## PtNi4CuAl6 (space group Pm), +0.5% strain applied along the [010] axis
AM05 results
near-Fermi-level density of states (DOS, window half-width ≈ 0.4 eV): 0.329 states/eV per atom

## Cr2PAs (space group P-6m2)
GGA-PBE results
length of lattice vector a: 3.520 Å
c: 5.567 Å
D_calc: 5.836 g cm⁻³
avg. NN distance rNN: 2.445 Å

## brookite TiO2, biaxially strained by -0.8% in the (010) plane
PET-MAD-S 1.6 (machine-learned potential) results
average volume per atom: 10.6 Å³ per atom
lab value: unstrained TiO2 (Pbca): volume 10.72 Å³/atom (diffraction)

## ordered Hf0.5Zr0.5O2 (space group P-4m2), +2.4% shear, axes [001] and [110]
PET-OMat-S (machine-learned potential) results
strain energy: 0.259 meV/atom
shearing stress: 0.320 GPa

## ZrTiSiGe (space group Pm)
MACE-MPA-0 (machine-learned potential) results
E_form: -0.74 eV per atom

## Ga2AlAs3 (space group Imm2), biaxially strained by -0.75% in the (001) plane
PET-OMAD-S (machine-learned potential) results
strain energy: 0.788 meV/atom
average in-plane normal stress (+ tensile, − compressive): -0.744 GPa

## SnNbMoSe6 (space group P3m1)
DFT-LDA results
remark: doubtful: it includes the strain energy of another functional's geometry
E_form: -0.47 eV per atom

## InScAs4N6 (space group P3m1)
GGA-PBEsol results
average volume per atom: 14.4 Å³ per atom